Simulation summary

With r²SCAN, we obtain for orthorhombic Rb2Cu9S6 (Pmm2, No. 25) a volume per atom of 18.3 Å3/atom.
With BEEF-vdW, we obtain for hexagonal Pd6Si2P (P-6, No. 174) a volume per atom of 14.8 Å3/atom.
With r2SCAN+rVV10, we obtain for monoclinic RbGeBr3 (Cc, No. 9) a volume per atom of 33.9 Å3/atom. When RbGeBr3 (Pna21) is measured, the volume is 34.80 Å³/atom (diffraction).
With r2SCAN+rVV10, we obtain for monoclinic RbTl2F3 (C2/c, No. 15) a volume per atom of 24.7 Å3/atom.
Calculations on orthorhombic LaAl11SiO17N2 (Cmc2_1, No. 36) with r²SCAN yield a volume per atom of 9.2 Å3/atom.
Calculations on monoclinic SrSnS2 (P2_1/c, No. 14) with r2SCAN+rVV10 yield a volume per atom of 26.0 Å3/atom.
Calculations on TiFeSb (F-43m) with GGA-PBE yield a volume per atom of 17.7 Å3/atom.
With GGA-PBEsol, we obtain for tetragonal TbSc2Ni3Sb3 (I-4m2, No. 119) a volume per atom of 19.1 Å3/atom.
Calculations on orthorhombic AcAl11GeO17N2 (Cmc2_1, No. 36) with GGA-PBEsol yield a volume per atom of 9.4 Å3/atom.
Calculations on hexagonal ReRh2Ir (P6_3/mmc, No. 194) with r²SCAN yield a volume per atom of 14.0 Å3/atom.
Calculations on rhombohedral Na3LaH2O2 (R-3m, No. 166) with r²SCAN yield a volume per atom of 15.6 Å3/atom.
With r2SCAN+rVV10, we obtain for triclinic ReTeSe (P-1, No. 2) a volume per atom of 23.6 Å3/atom.